With PET-OMat-S (machine-learned potential), we obtain for BaAl4 (I4/mmm) (at 2 GPa) (remark: without LO-TO splitting) a highest Γ-point phonon frequency of 329 1/cm.
With PET-OMat-S (machine-learned potential), we obtain for delafossite copper indium oxide (R-3m) (-3% biaxial strain in the (0001) plane) (remark: without LO-TO splitting) a highest Γ-point phonon frequency of 636 1/cm. In the lab, unstrained CuInO2 (3-layer polytype, R-3m) shows a highest zone-centre phonon of 678 cm⁻¹ (powder, Raman).
Calculations on La2PdSi6 (Amm2) with PET-OMat-S (machine-learned potential) (remark: without LO-TO splitting) yield a highest Γ-point phonon frequency of 439 1/cm.
Calculations on Bi2RuAlO6 (R-3) with SevenNet-l3i5 (machine-learned potential) (remark: without LO-TO splitting) yield a highest Γ-point phonon frequency of 669 1/cm.
Calculations on Zr2RhGa (Pmmm) with PET-OMat-S (machine-learned potential) (remark: doubtful: it relaxed to a cell whose proportions differ from the given one's by over 8%; without LO-TO splitting) yield a highest Γ-point phonon frequency of 213 1/cm.
Calculations on niobium monoarsenide (NbAs) (I4_1md) (-1% biaxial strain in the (001) plane) with GGA-PBEsol (remark: without LO-TO splitting) yield a highest Γ-point phonon frequency of 277 1/cm. When unstrained NbAs (body-centred tetragonal, non-centrosymmetric (C4v), I41md) is measured, the highest zone-centre phonon is 275 cm⁻¹ (single crystal, 300 K, Raman spectroscopy).
With PET-OMat-S (machine-learned potential), we obtain for Co3InPbS2 (R-3m) (remark: without LO-TO splitting) a highest Γ-point phonon frequency of 398 1/cm.
With PET-OMat-S (machine-learned potential), we obtain for an ultrathin sheet of ThTe2I2 (remark: without LO-TO splitting) a highest Γ-point phonon frequency of 208 1/cm.